ZnBe$_2$F$_6$ (#21) (under biaxial strain of +2.4% in the (001) plane, other dimensions fixed) was studied in DFT-r2SCAN, where its energy relative to the unstrained cell equals 3.305 meV/atom and its mean in-plane stress, positive in tension equals 2.115 GPa. Zn$_2$As$_3$I (#15) (using the Hg$_2$As$_3$I cell parameters) was studied in DFT-PBE, where its computed band gap equals 0.74 eV. tetragonal zirconium dioxide (uniaxial [001] strain of +1%) was studied in HSE06@PBE, where its computed smallest direct gap equals 6.213 eV. When ZrO2 (tetragonal, P42/nmc) is measured, the smallest direct gap is 5.87 eV (film, nanostructure, 5 nm layers in Al2O3 nanolaminate, Al2O3 absorption subtracted, optical transmission and reflection). Within DFT-r2SCAN, anatase titania is found to have a computed band gap of 2.52 eV. In experiments on it, the band gap is 3.2 eV (anatase). BaSrTi2O6 (Pm) was studied in PET-OMAD-S (machine-learned potential), where its volume equals 12.3 Å³ per atom. YGa2AlN4 (I-4m2) was studied in DFT-PBEsol, where its hole mass (harmonic mean over directions) equals 0.314 m_e. Within DFT-PBEsol, In2GaAlAs4 (Pmm2) (remark: doubtful: the gap is so narrow that the bands may be inverted) is found to have a mean electron mass of 0.02 electron masses. Within rSCAN, K3NaS2O8 (P-3m1) is found to have a mean electron mass of 0.51 electron masses. SnSiGeO$_6$ (#1) ((010)-plane biaxial strain: +2.4%) was studied in DFT (LDA), where its mean electron mass equals 0.47 electron masses. Within PBE+D3(BJ), Cd$_2$Sn$_3$MgO$_6$ (#99) (4.5 GPa) is found to have a volume of 14.7 Å³ per atom. A 2D form of Hg$_3$AsSe$_4$I (biaxially strained in plane by +2%) was studied in HSE06@PBE, where its computed smallest direct gap equals 2.661 eV. Within PBE+D3(BJ), berlinite-type gallium orthophosphate ((0001)-plane biaxial strain: +2.4%) is found to have a computed smallest direct gap of 4.475 eV. In the lab, unstrained GaPO4 (P3121) shows a band gap of 7.1 eV. ScCuCl$_4$ (#10) (using the CuInCl$_4$ cell parameters) was studied in DFT (LDA) (remark: doubtful), where its mean electron mass equals 1.87 electron masses. Within PET-MAD-S 1.6 (machine-learned potential), ordered Sc$_{0.8}$In$_{0.2}$N (#12) is found to have a volume of 11.6 Å³ per atom. vacancy-ordered double perovskite rubidium hexabromostannate (#225) ((001)-plane biaxial strain: -0.75%) was studied in DFT-PBEsol (remark: doubtful), where its hole mass (harmonic mean over directions) equals 1.024 m_e. TiNiCd (P-62m) was studied in DFT-PBEsol, where its density equals 8.132 g/cm³, its mean distance to the nearest neighbour equals 2.641 Å, its lattice constant a equals 7.428 Å, its lattice constant c equals 2.808 Å and its mean distance from the Cd site to its 4 nearest neighbours equals 2.613 Å. Within LAK, Sr2HfZrO6 (Fm-3m) (at 3 GPa) is found to have a volume of 14.1 Å³ per atom. Within DFT (LDA), ordered In$_{0.25}$Ga$_{0.75}$As (#38) ((001)-plane biaxial strain: +4.5%) is found to have an energy relative to the unstrained cell of 27.75 meV/atom and a mean in-plane stress, positive in tension of 3.996 GPa. V$_3$FeHgO$_{10}$ (#12) was studied in PBE+U, where its energy of formation equals -1.89 eV per atom. Within DFT-PBE, V$_5$HfN$_6$ (#187) (remark: doubtful: it includes the strain energy of another functional's geometry) is found to have an energy of formation of -1.01 eV per atom. ordered Hf$_{0.25}$Zr$_{0.25}$Ti$_{0.5}$N (#47) ((100)-plane biaxial strain: +2.4%) was studied in DFT-PBEsol, where its volume equals 10.9 Å³ per atom. Within DFT-PBEsol, Ir3Ni5Ge2Si6 (Pm) (+2% biaxial strain in the (001) plane) is found to have a density of states within about 0.4 eV of the Fermi level of 0.317 states/eV per atom. Within MACE-MPA-0+D3(BJ) (machine-learned potential), ordered Cd$_{0.5}$Zn$_{0.5}$Te (#156) ((0001)-plane biaxial strain: +0.8%) is found to have an energy relative to the unstrained cell of 1.092 meV/atom and a mean in-plane stress, positive in tension of 0.670 GPa. Within DFT-PBE, iron (Fe) (#139) (uniaxial [100] strain of -0.8%) is found to have a lattice constant c of 3.688 Å, a density of 8.673 g/cm³, a mean distance to the nearest neighbour of 2.399 Å, a shortest distance from Fe to its first shell of neighbours of 2.399 Å, a longest distance from Fe to its first shell of neighbours of 2.510 Å and a mean transverse strain of 0.131 %. Measurements on unstrained Fe (phase not stated) find a density of 7900 kg/m³ (100 K). Within PET-OMat-S (machine-learned potential), Mg3SnGe2Si2N8 (P1) is found to have an energy of formation of -0.66 eV per atom. yttrium orthoaluminate (YAlO$_3$) (#140) was studied in DFT (LDA), where its hole mass (harmonic mean over directions) equals 0.974 m_e. Within DFT-PBE, ordered Hg$_{0.5}$Zn$_{0.5}$PtF$_6$ (#2) (remark: doubtful) is found to have a hole mass (harmonic mean over directions) of 3.483 m_e. Within DFT-PBEsol, NiPtCo$_6$ (#187) (uniaxial [11$\bar{2}$0] strain of -1%) is found to have a volume of 11.0 Å³ per atom. Within DFT-r2SCAN, AlGa$_2$SbAs$_2$ (#6) is found to have a mean distance from the Sb site to its 4 nearest neighbours of 2.612 Å. Within GFN1-xTB (tight binding), MoSi$_3$C$_4$ (#156) is found to have a volume of 12.0 Å³ per atom. WNb$_2$CN$_2$ (#8) was studied in DFT-PBE, where its density equals 10.46 g/cm³, its mean distance to the nearest neighbour equals 2.206 Å, its lattice constant a equals 10.23 Å, its lattice constant b equals 5.738 Å, its lattice constant c equals 5.113 Å and its β of the conventional cell equals 120.0 °. ordered PbSe$_{0.25}$S$_{0.25}$Te$_{0.5}$ (#123) was studied in PET-OMat-S (machine-learned potential), where its energy of formation equals -0.43 eV per atom.